Simulation summary

wurtzite BP (space group P63mc)
functional: LDA
remark: without LO-TO splitting
maximum zone-center phonon frequency (no LO-TO splitting): 814 cm⁻¹
lab value: BP (zinc blende, F-43m): highest zone-centre phonon = 794 cm⁻¹ (300 K, Raman scattering)

Pt2Ir2GeSi3 (space group Pm), on the lattice of Pt2Ni2GeSi3
functional: PBE
average nearest-neighbor distance: 2.397 Å
mean Ir-site bond distance (CN = 10): 2.607 Å

Si5Ge3 (space group P-43m), at 1.5 GPa
functional: GFN1-xTB (tight binding)
lowest Γ-point phonon frequency excluding acoustic modes (imaginary reported as negative): 73.91 cm⁻¹

LaYAu2Bi4 (space group P4mm, #99)
functional: PBE
V/N: 27.5 Å³/atom